DFT results

willemite-II N4Si3 (I-43d, cubic), neutral vacancy on the N sublattice (VN), supercell size: 28 atoms, chemical potential limit: N-rich
functional: PBEsol
E_form: 5.5 eV

(100)-oriented ordered Mo0.5W0.5Si2 surface (Cmmm, orthorhombic), film 9.0 angstroms in thickness
functional: optB86b-vdW
remark: doubtful: it includes the strain energy of another functional's geometry
surface energy σ: 2.5 J/m²

(10-10)-oriented Al3InN6Sc2 surface (P31m, trigonal), film 4.9 angstroms in thickness
functional: PBEsol
mean nearest-neighbor separation: 1.902 Å
slab thickness between the outermost nuclei: 3.514 Å
smallest interatomic separation: 1.819 Å

rock-salt TiN (Fm-3m), V substituting for Ti, 1 in 16
functional: PBEsol
substitutional energy: 1.5 eV

MoS4Se2W2, neutral vacancy on the S sublattice (VS) (site 2 of 4) in a sheet, vs. pure elements, 27 atoms/cell
functional: PBE
remark: doubtful: it includes the strain energy of another functional's geometry
E_form: 2.8 eV

Cs4FHI2 (Cmmm, orthorhombic)
functional: PET-MAD-S 1.6+D3(BJ) (machine-learned potential)
remark: doubtful: the cell and its end members may not have kept one structure
ΔH_mix relative to Cs2FI (P4/mbm) and Cs2HI (P4/mbm): 2.744 meV/atom

Al5InS2Se3Te, two-dimensional crystal
functional: HSE06@PBE
calculated VBM–CBM gap: 2.4 eV

LiNbO3 (C2/c), (001) surface, 4.9 Å film
functional: MACE-MPA-0+D3(BJ) (machine-learned potential)
surface energy σ: 1.6 J/m²

NiSi2 (I4/mcm, tetragonal)
functional: PBE
density of states within about 0.2 eV of the Fermi energy: 0.302 states/eV per atom

(110)-oriented chalcopyrite CuGaSe2 surface, film 7.9 angstroms in thickness
functional: r²SCAN
IP: 5.3 eV

(001)-oriented As4Ca3In2 surface (Pnnm, orthorhombic), film 8.7 angstroms in thickness
functional: PBE
conduction band minimum below the vacuum level: 3.6 eV

NbW2 (Cmmm), (010) surface, 4.5 Å film
functional: PBE
electron work function: 4.5 eV

S2Se4Sn3 (C2/m, monoclinic), two-dimensional crystal, layer count 2
functional: LDA
calculated minimum direct energy gap: 0.886 eV

(11-20)-oriented ordered PbS0.5Se0.5 surface (R-3m, rhombohedral), film 4.2 angstroms in thickness
functional: PBEsol
surface energy σ: 0.3 J/m²

2H-S2Sn (P-3m1, trigonal), two-dimensional crystal, layer count 2
functional: optB86b-vdW
calculated VBM–CBM gap: 1.5 eV
experiment: S2Sn (P-3m1): band gap 2.27 eV (monolayer)

(11-20)-oriented NaSbSeTe surface (R3m, rhombohedral), film 6.3 angstroms in thickness
functional: PBEsol
mean nearest-neighbor separation: 2.765 Å
slab thickness between the outermost nuclei: 4.419 Å
smallest interatomic separation: 2.499 Å

orthorhombic TiNiSi (Pnma)
functional: PET-OMat-S (machine-learned potential)
ΔE_f: -0.8 eV atom⁻¹

Al2In2Se3Te3, neutral Te-on-Se antisite (TeSe) (next to 1 Al and 2 In) in a sheet, supercell of 20 atoms
functional: AM05
remark: doubtful
conduction band minimum below the vacuum level: 4.7 eV

FePtNi2 (Pmmm), (110) surface, 6.3 Å film
functional: LDA
remark: doubtful: it includes the strain energy of another functional's geometry
surface energy σ: 2.5 J/m²

C3Ta2V (I4/mmm, tetragonal)
functional: r²SCAN
ΔE_f: -0.7 eV atom⁻¹

CTa, (001)-oriented slab, thickness t ≈ 13 Å
functional: PW91
calculated VBM–CBM gap: 0.0 eV

GeSSe (P3m1), sheet, 3 layers
functional: PBE+D3(BJ)
remark: doubtful
electron work function: 5.5 eV

CoFe, (110)-oriented slab, ~10 Å thick, outermost Fe replaced by Pt
functional: r²SCAN
electron work function: 5.2 eV

monoclinic O2Zr, neutral interstitial Zr (Zr_i), supercell of 24 atoms
functional: PBE0@PBE
calculated maximum bandgap in the neighbourhood of the Fermi energy: 3.639 eV
calculated energy of the lowest unoccupied state relative to the highest occupied state: 2.313 eV
experiment: undoped O2Zr (P21/c): band gap 5.5 eV

half-Heusler CuMgSb (F-43m, cubic), Cu-site Zn (ZnCu), 1 in every 8 substituted
functional: PBEsol
density of states within about 0.4 eV of the Fermi energy: 0.167 states/eV per atom

(010)-oriented HfO4Si surface (Cmmm, orthorhombic), film 6.6 angstroms in thickness
functional: r²SCAN
mean nearest-neighbor separation: 1.816 Å
slab thickness between the outermost nuclei: 5.839 Å
smallest interatomic separation: 1.717 Å

CsCl-type YZn
functional: PBEsol
remark: doubtful
density of states within about 0.4 eV of the Fermi energy: 0.912 states/eV per atom

ordered Ta0.5Nb0.5N (Pmc21, orthorhombic)
functional: PET-OMAD-S (machine-learned potential)
remark: without LO-TO splitting
highest Γ-point phonon frequency: 618 1/cm

Ruddlesden–Popper Ir2O7Sr3 (Ccce, orthorhombic)
functional: r²SCAN
a: 5.504 Å
length of lattice vector b: 20.95 Å
unit cell dimension c: 5.504 Å
experiment: a = 5.511, b = 5.512, c = 20.883 Å (orthorhombic Ruddlesden-Popper n=2, Bbeb, single crystal, 295 K, Bbeb setting, synchrotron single-crystal x-ray diffraction, on the paper's own axes)

SeS (P2)
functional: LDA
calculated maximum bandgap in the neighbourhood of the Fermi energy: 0.833 eV
calculated energy of the lowest unoccupied state relative to the highest occupied state: 0.833 eV

As2Ga3InP2 (Pm, monoclinic)
functional: PBEsol
In–neighbour distance averaged over the 4 closest atoms: 2.537 Å
Ga–neighbour distance averaged over the 4 closest atoms: 2.421 Å

Sb2SeTe2 (R3m, rhombohedral), two-dimensional crystal, layer count 1
functional: PBE+D3(BJ)+SOC
remark: doubtful
conduction band minimum below the vacuum level: 4.8 eV